{"compound": "Y5RuCu4", "space_group": "P4/mmm, No. 123", "method": "DFT (r2SCAN)", "density of states within about 0.2 eV of the Fermi level [states/eV per atom]": 0.604}
{"compound": "Pt4Te3Se5", "space_group": "Pm, No. 6", "method": "PET-OMAD-S (machine-learned potential)", "bulk modulus [GPa]": 82}
{"compound": "NaCl-type PuSb", "method": "DFT (PBEsol)", "volume [Å³ per atom]": 29.2, "measured": "volume = 30.39 Å³/atom (diffraction)"}
{"compound": "LuSbI6", "space_group": "C2, No. 5", "system": "2D sheet, 1 ML", "method": "DFT (LDA)", "ionization energy [eV]": 6.44}
{"compound": "chalcopyrite AgGaS2", "system": "Y_Ag, 1/16 substitution", "method": "DFT (r2SCAN)", "remark": "doubtful", "substitution energy [eV]": -0.53}
{"compound": "FeAl5", "space_group": "Pmma, No. 51", "system": "(001) slab, film 20.8 angstroms in thickness", "method": "r2SCAN+rVV10", "density of states within about 0.2 eV of the Fermi level [states/eV per atom]": 0.372}
{"compound": "MnFeRh4Al2", "space_group": "P4/mmm, No. 123", "system": "Co_Mn, 1/4 substitution", "method": "DFT (PBEsol)", "substitution energy [eV]": 0.81}
{"compound": "Li2MgIr", "space_group": "P-43m, No. 215", "system": "Cd_Mg (next to 4 Ir, 4 Li and 6 Mg), 1/8 substitution", "method": "DFT (LDA)", "density of states within about 0.4 eV of the Fermi level [states/eV per atom]": 0.339}